Computed values

GaB3N4 (Imm2); rev-vdW-DF2; mean atomic volume: 10 Å^3/atom
ZrTiVN3 (P3m1, no. 156), -4.5% biaxial strain parallel to (11-20); DFT (LDA); near-Fermi-level density of states (DOS, window half-width ≈ 0.2 eV): 0.528 states/eV per atom; strain energy: 77.53 meV atom⁻¹; average of the two in-plane principal stresses (tension taken as positive): -29.37 GPa
Ag2CuNTe4 (P-421m, no. 113); HSEsol; near-Fermi-level density of states (DOS, window half-width ≈ 0.4 eV): 0.268 states/eV per atom
Fe2CoPt2Ni3 (Pmmm), at 16 GPa; DFT-r2SCAN; mean atomic volume: 12 Å^3/atom
Nb3ZnIn2 (P4/mmm, no. 123); DFT-r2SCAN; stiffness matrix element C44: 93.34 GPa; ν_H: 0.311; longitudinal wave velocity of the polycrystalline aggregate: 5.107 km s⁻¹; isotropic aggregate V_S: 2.672 km s⁻¹; θ_D^el: 338.4 K
MoNi5 (P-62m, no. 189), at 5 GPa; OFR2; near-Fermi-level density of states (DOS, window half-width ≈ 0.2 eV): 1.125 states/eV per atom
C5H3BrN2O2 (P1, no. 1), at 4 GPa; rVV10; calculated electronic band gap: 1.6 eV
tetragonal scheelite BiVO4; CHGNet 0.3.0 (machine-learned potential); mean atomic volume: 13 Å^3/atom; vs measured: BiVO4 (Pbcn): volume 13.51 Å³/atom (diffraction)
TiS2 (R-3m, no. 166); DFT (LDA); mean atomic volume: 19 Å^3/atom; vs measured: TiS2 (C2/m): volume 39.12 Å³/atom (diffraction)
InCuAl2O4 (P-6m2), -1.5% uniaxial strain along [11-20]; DFT-PBEsol; unit-cell edge length a: 2.878 Å; cell parameter along the c axis: 12.09 Å; crystallographic density D_x: 5.726 g/cm^3; average nearest-neighbour interatomic distance: 1.932 Å; shortest Al nearest-neighbour distance: 1.907 Å; longest Al bond length in the first coordination shell: 1.933 Å
Hf6NO (P-3, no. 147), +2% biaxial strain parallel to (0001); DFT-r2SCAN; lattice strain perpendicular to the (0001) planes: -1.362 %
ZnHgSSe (P3m1, no. 156); evGW@r²SCAN; calculated electronic band gap: 1.4 eV
Be2Si2P3Sb (C2, no. 5); DFT (LDA); mean atomic volume: 18 Å^3/atom
HfMoZr4N6 (Pm, no. 6), +2.4% uniaxial strain parallel to [001]; DFT-r2SCAN; near-Fermi-level density of states (DOS, window half-width ≈ 0.4 eV): 0.316 states/eV per atom; strain energy: 6.511 meV atom⁻¹; tension-positive uniaxial stress: 7.552 GPa
SiO2 (P21/c), -0.75% biaxial strain in the (100) plane; TASK; directional harmonic mean hole mass ⟨1/m_h*⟩⁻¹: 2.882 m_0
Ta5Au (C2/m); EAM (force field) (remark: doubtful: it relaxed to a cell whose proportions differ from the given one's by over 8%; without LO-TO splitting); highest phonon wavenumber at q = 0 (without LO–TO splitting): 158 cm-1